{"compound": "1T-TaSe2", "space_group": "P-3m1", "method": "rVV10", "cell volume per atom [Å³ per atom]": 23, "observed": "TaSe2 (P63/mmc): volume 21.67 Å³/atom (diffraction)"}
{"compound": "CdGaSbS", "space_group": "R3m, No. 160", "method": "HSE06", "cell volume per atom [Å³ per atom]": 27}
{"compound": "Y3PdAg2", "space_group": "P4/mmm, No. 123", "method": "PBEsol", "cell volume per atom [Å³ per atom]": 22}
{"compound": "ordered AgBSe0.5Te1.5", "space_group": "C2, No. 5", "system": "(001) plane strained biaxially by -1.5%", "method": "LDA", "cell volume per atom [Å³ per atom]": 21}
{"compound": "SrTiSb", "space_group": "I4/mmm, No. 139", "system": "(110) plane strained biaxially by +1%", "method": "MACE-MPA-0 (machine-learned potential)", "cell volume per atom [Å³ per atom]": 28}
{"compound": "Mo2CSi", "space_group": "Imm2", "method": "PBEsol", "cell volume per atom [Å³ per atom]": 12}
{"compound": "WTi2ZrC4", "space_group": "R3m, No. 160", "method": "MACE-MPA-0 (machine-learned potential)", "cell volume per atom [Å³ per atom]": 11}
{"compound": "Sc3RuAl2", "space_group": "P4/mmm, No. 123", "method": "mBEEF", "cell volume per atom [Å³ per atom]": 18}